Simulation summary

Q: What does DFT-PBEsol give for antiperovskite Ca₃TlN?
A: The atomic volume is 23.2 Å³/atom.

Q: What does r2SCANh give for Mg16 S7 Se8 Te1 [I4̄2m]?
A: The atomic volume is 25.0 Å³/atom.

Q: What does DFT (r2SCAN) give for AlSb [F-43m]?
A: The atomic volume is 29.5 Å³/atom.
Measurements on it find a volume of 28.86 Å³/atom (diffraction).

Task: estimate the DFT (r2SCAN) result for Ir₂Zn₅ intermetallic [C2/c].
Answer: atomic volume 14.0 Å³/atom

Q: What does DFT (r2SCAN) give for potassium neptunium oxide (K₂NpO₄) [I4/mmm]?
A: The atomic volume is 17.4 Å³/atom.

Q: What does hybrid DFT (HSE06) give for HfMoO5 [C2/c]?
A: The atomic volume is 17.2 Å³/atom.

Task: estimate the r2SCAN+rVV10 result for NbAs [I41md].
Answer: atomic volume 17.4 Å³/atom
When it is measured, the volume is 17.39 Å³/atom (diffraction).

Q: What does DFT (r2SCAN) give for CoAl₂ intermetallic [Fm3̄m]?
A: The atomic volume is 14.7 Å³/atom.

Q: What does DFT (r2SCAN) give for As1 Ga2 S1 [P4/mmm]?
A: The atomic volume is 18.2 Å³/atom.

Q: What does DFT (r2SCAN) give for BaSrAg₃ intermetallic [Cmcm]?
A: The atomic volume is 30.6 Å³/atom.

Task: estimate the DFT (r2SCAN) result for Ti4GaAlN2 [P-6m2].
Answer: atomic volume 13.0 Å³/atom

Q: What does DFT (r2SCAN) give for As1 K1 Mg1 O4 [P2₁]?
A: The atomic volume is 15.6 Å³/atom.

Task: estimate the hybrid DFT (HSE06) result for As1 Ca2 In1 N4 [Pmn2₁].
Answer: atomic volume 15.2 Å³/atom

Q: What does r2SCAN+rVV10 give for Sc₅Ga₃ intermetallic [I4/mcm]?
A: The atomic volume is 20.6 Å³/atom.

Q: What does DFT (r2SCAN) give for H1 N2 Zr10 [P1] (spin-restricted)?
A: The atomic volume is 18.8 Å³/atom.

Task: estimate the HSEsol result for magnesium zinc beryllium telluride (Mg₂₄Zn₇BeTe₃₂) [P4̄3m].
Answer: atomic volume 31.6 Å³/atom

Task: estimate the hybrid DFT (HSE06) result for Ni1 O8 Te3 Zn1 [C2].
Answer: atomic volume 14.6 Å³/atom

Q: What does PBE0 give for Ba4CaMnSi8B4O28 [Fmm2]?
A: The atomic volume is 13.2 Å³/atom.

Task: estimate the r2SCAN+U result for thortveitite-type Mg₂As₂O₇.
Answer: atomic volume 11.8 Å³/atom
Measurements on Mg2As2O7 (C2/m) find a volume of 11.77 Å³/atom (diffraction).

Q: What does DFT (r2SCAN) give for Zr₇RuPd₁₆Ga₈ intermetallic [Fm3̄m]?
A: The atomic volume is 16.2 Å³/atom.

Q: What does HSE06+D3 give for O2 Sm2 Te1 [I4/mmm]?
A: The atomic volume is 19.5 Å³/atom.
In experiments on it, the volume is 20.23 Å³/atom (diffraction).

Q: What does r2SCANh give for thallium silver gallium oxide (TlAg₇Ga₈O₁₆) [P1]?
A: The atomic volume is 13.8 Å³/atom.

Task: estimate the DFT (r2SCAN) result for LaMgRh intermetallic [Pnma].
Answer: atomic volume 22.6 Å³/atom
Experimentally, LaMgRh (Pnma) has a volume of 22.64 Å³/atom (diffraction).

Q: What does r2SCAN+rVV10 give for indium aluminum nitride (InAl₂N₃) [Cmc2₁]?
A: The atomic volume is 11.8 Å³/atom.

Task: estimate the DFT (r2SCAN) result for TiW7 [P4/mmm].
Answer: atomic volume 15.9 Å³/atom

Task: estimate the DFT (r2SCAN) result for niobium arsenide (Nb₅As₄) [I4/m].
Answer: atomic volume 18.9 Å³/atom

Q: What does DFT (r2SCAN) give for barium magnesium germanide (BaMgGe) [P4/nmm]?
A: The atomic volume is 28.7 Å³/atom.
Experimentally, it has a volume of 28.42 Å³/atom (diffraction).

Task: estimate the DFT (r2SCAN) result for BiIr2O6 [P-31m].
Answer: atomic volume 12.8 Å³/atom

Task: estimate the DFT-PBEsol result for Ge1 Hf1 Se1 [P4/nmm].
Answer: atomic volume 18.3 Å³/atom
Experimentally, it has a volume of 18.61 Å³/atom (diffraction).

Q: What does DFT (r2SCAN) give for As1 S1 Th1 [P4/nmm]?
A: The atomic volume is 22.6 Å³/atom.

Q: What does r2SCANh give for strontium cadmium zinc sulfide (SrCd₁₁Zn₄S₁₆) [I4̄2m]?
A: The atomic volume is 24.3 Å³/atom.

Task: estimate the DFT-PBEsol result for Ti₆₃Bi intermetallic [Fmm2].
Answer: atomic volume 16.8 Å³/atom